Simulation summary

crystal & space group & system & measured & theory & result \\
\hline
ScAu4 & I4/m & - & - & vdW-DF-C09 & DOS within ~0.2 eV of EF 0.282 states/eV per atom \\
rock-salt zirconium mononitride & Fm-3m, #225 & +0.5% uniaxial strain along [110] & ZrN (Fm-3m): plasma energy = 8.08 eV (film, Drude-Lorentz fit to a published dielectric function) & PBEsol & DOS within ~0.2 eV of EF 0.327 states/eV per atom; avg. Fermi velocity vF 10.32 10⁵ m/s; Drude plasma energy ħω_p averaged over directions 8.888 eV; direction-averaged ρλ 6.595 10⁻¹⁶ Ω m²; elastic strain energy 0.302 meV atom⁻¹; tension-positive uniaxial stress 1.604 GPa \\
AlB2-type titanium diboride & - & -1.2% uniaxial strain along [1-100] & - & r2SCAN & DOS within ~0.2 eV of EF 0.124 states/eV per atom; Drude plasma energy ħω_p averaged over directions 3.759 eV; direction-averaged ρλ 22.94 10⁻¹⁶ Ω m²; elastic strain energy 2.573 meV atom⁻¹; tension-positive uniaxial stress -8.108 GPa \\
Mo & Im-3m & -1.6% biaxial strain in the (001) plane & Mo (Im-3m): product of resistivity and mean free path = 6.2 10⁻¹⁶ Ω m² (film, 295 K, by Fuchs' model, Fuchs-Sondheimer fit of resistivity against thickness); unstrained Mo (Im-3m): plasma energy = 5.78 eV (from infrared Drude fit, optical), plasma energy = 7.2 eV (295 K, Drude fit) & LDA & DOS within ~0.2 eV of EF 0.633 states/eV per atom; avg. Fermi velocity vF 8.100 10⁵ m/s; Drude plasma energy ħω_p averaged over directions 9.105 eV; ħω_p,ab 9.108 eV; c-axis unscreened plasma energy 9.100 eV; direction-averaged ρλ 5.623 10⁻¹⁶ Ω m² \\
ordered Ta0.5Nb0.5P & P-6m2, #187 & - & - & LDA (VWN) & DOS within ~0.2 eV of EF 0.184 states/eV per atom; avg. Fermi velocity vF 3.449 10⁵ m/s \\
HfZrCN & P3m1, #156 & on the lattice of HfNbCN & - & r2SCAN & DOS within ~0.2 eV of EF 0.267 states/eV per atom; avg. Fermi velocity vF 5.849 10⁵ m/s \\
Cu3Au-type ZrIr3 & - & - & - & vdW-DF2 & DOS within ~0.2 eV of EF 0.827 states/eV per atom; avg. Fermi velocity vF 4.603 10⁵ m/s; VRH shear modulus G 125.0 GPa; E_VRH 315.4 GPa; elastic constant C11 333.6 GPa; elastic constant C12 164.2 GPa \\
B2 ScCd & - & - & - & r2SCAN & DOS within ~0.2 eV of EF 0.841 states/eV per atom; avg. Fermi velocity vF 4.108 10⁵ m/s; VRH shear modulus G 37.28 GPa; E_VRH 95.67 GPa; elastic constant C11 95.66 GPa; elastic constant C12 62.37 GPa \\